| compound | space group | case | functional | atomic volume [Å3/atom] | experiment |
|---|---|---|---|---|---|
| cubic NaCdAs | F-43m | - | HSE06 hybrid DFT | 23.4 | NaCdAs (Pnma): volume = 22.71 Å³/atom (diffraction) |
| tetragonal AgCuIn | I4mm | (100) biaxial strain, ε = -4.5% | HSE06 hybrid DFT | 17.0 | - |
| rhombohedral InAlAsSb | R3m | - | HISS | 28.4 | - |
| monoclinic C2HgN2S2 | C2/m | at a pressure of 1.5 GPa | PET-OMAD-S+D3(BJ) (machine-learned potential) | 16.8 | C2HgN2S2 (C2/m) at ambient pressure: volume = 20.12 Å³/atom (diffraction) |